Ba2SbNbTe6 in P-3m1 by PET-MAD-S 1.6 (machine-learned potential) → formation energy -0.89 eV/atom
hexagonal Al2SSe in P-6m2, #187, P-6m2 order with 0% unlike pairs by r²SCAN+D4 (remark: doubtful: it includes the strain energy of another functional's geometry) → energy difference ΔE with respect to the P-6m2 arrangement having 33% dissimilar-atom pairs -0.161 meV/atom
tetragonal AlGaP2 in P-4m2, #115 by DFT (LDA) (remark: without LO-TO splitting) → top zone-centre optical mode 440 cm-1
cubic F6Na3Tl in Fm-3m, #225 by AM05 (remark: doubtful) → orientationally averaged effective hole mass (harmonic average) 9.123 m0
trigonal Nb3S7SeW in P3m1, #156, at 1.5 GPa by PBE+D3(BJ) → mean atomic volume 18.2 Å³/atom
WSe3 in P4/ncc, -0.5% biaxial strain in the (001) plane by PBE+D3(BJ) → orientationally averaged effective hole mass (harmonic average) 0.569 m0, strain energy per atom 0.596 meV/atom, average in-plane normal stress (+ tensile, − compressive) -0.672 GPa
rhombohedral molybdenum disulfide, at 4 GPa by optB88-vdW → mean atomic volume 17.1 Å³/atom; vs observed: MoS2 (R3m) at ambient pressure: volume = 17.61 Å³/atom (diffraction)
hexagonal C5NbTa4 in P-6m2, #187, on the lattice of Ta4NbN5 by PET-MAD-S 1.6 (machine-learned potential) → stiffness matrix element C44 88.46 GPa, Poisson's ratio from the Hill-averaged bulk and shear moduli 0.302, isotropic aggregate VP 5.814 km/s, transverse elastic wave velocity in the polycrystal 3.098 km/s, elastic-constant Debye temperature TD 466.7 K
trigonal Al5As3GaP3 in P3m1, #156, -2% biaxial strain in the (0001) plane by PBEsol+D3(BJ) → orientationally averaged effective hole mass (harmonic average) 0.307 m0, strain energy per atom 9.809 meV/atom, average in-plane normal stress (+ tensile, − compressive) -3.764 GPa
rock-salt SnSe in Fm-3m by LAK → mean atomic volume 29.5 Å³/atom; vs observed: volume = 27.27 Å³/atom (diffraction)
α-silicon nitride by DFT-r2SCAN → mean electronic dielectric constant ε∞ 4.048; vs observed: Si3N4 (phase not stated): electronic permittivity = 4
zincblende aluminum phosphide in F-43m, #216, +1.2% biaxial strain in the (110) plane by PET-MAD-S 1.6 (machine-learned potential) (remark: without LO-TO splitting) → top zone-centre optical mode 428 cm-1; vs observed: unstrained AlP (zincblende, F-43m): zone-centre TO phonon = 54.5 meV